[GW (G0W0@PBE)] MgCdSSe (P3m1), -0.8% biaxial strain in the (10-10) plane: calculated Eg (direct) = 2.337 eV
[CHGNet 0.3.0 (machine-learned potential)] Ag2PbO2 (C2/c), -3% biaxial strain in the (001) plane: volume per atom = 18.0 A^3/atom; vs measured: unstrained Ag2PbO2 (C2/c): volume = 17.34 Å³/atom (diffraction)
[LDA+U] ordered Ge0.25Si0.75O2 (C2/m): calculated Eg (direct) = 3.535 eV
[MACE-MPA-0 (machine-learned potential)] TiAl (P-6m2), -2% biaxial strain in the (0001) plane: E_strained − E_unstrained = 8.634 meV atom⁻¹, average in-plane stress (tensile positive) = -4.428 GPa
[r2SCAN+D3(BJ)] GeS2 (Ibam), -1.2% biaxial strain in the (001) plane: electron effective mass m* = 0.61 mₑ
[r2SCAN] Sn2GeTe4Se2, two-dimensional crystal: lattice parameter a = 3.860 angstrom, b lattice parameter = 20.86 angstrom, mean distance to the closest neighbouring atom = 2.766 angstrom, distance between the outermost atomic planes = 3.588 angstrom
[rev-vdW-DF2] TiSeTe (P-6m2): volume per atom = 24.4 A^3/atom
[LDA] Ge2SbGaTe5 (P3m1), +0.5% biaxial strain in the (0001) plane: volume per atom = 26.8 A^3/atom
[PET-MAD-S 1.6 (machine-learned potential)] WRuN2 (P63/mmc): bulk modulus B0 = 308 GPa
[r2SCAN+SOC] CdZn3SeTe3 (P3m1), at 3 GPa: harmonic mean of the directional hole effective masses = 0.254 mₑ
[LDA] YAlN2 (R-3m): harmonic mean of the directional hole effective masses = 0.451 mₑ, Hill shear modulus = 106.8 GPa, isotropic Young's modulus in the Voigt–Reuss–Hill (VRH) scheme = 273.0 GPa, C11 = 362.2 GPa, C12 = 140.2 GPa
[PET-OMAD-S (machine-learned potential)] ordered Hf0.5Zr0.5N (P-6m2), -0.75% uniaxial strain along [1-100]: E_strained − E_unstrained = 0.804 meV atom⁻¹, longitudinal stress in uniaxial tension (+) or compression (−) = -2.957 GPa
[r2SCAN] GeBiSbTe4 (C2/m), +0.5% biaxial strain in the (010) plane: volume per atom = 30.9 A^3/atom
[PBEsol] Nb5V2C3N4 (Imm2), -2.4% biaxial strain in the (001) plane: volume per atom = 9.9 A^3/atom
[PBEsol] akimotoite (MgSiO3) (R-3): volume per atom = 9.0 A^3/atom; vs measured: volume = 8.75 Å³/atom (diffraction)
[HSE06] In3GaN4 (Cm), +2.4% biaxial strain in the (001) plane, other dimensions held: calculated band-gap energy = 0.66 eV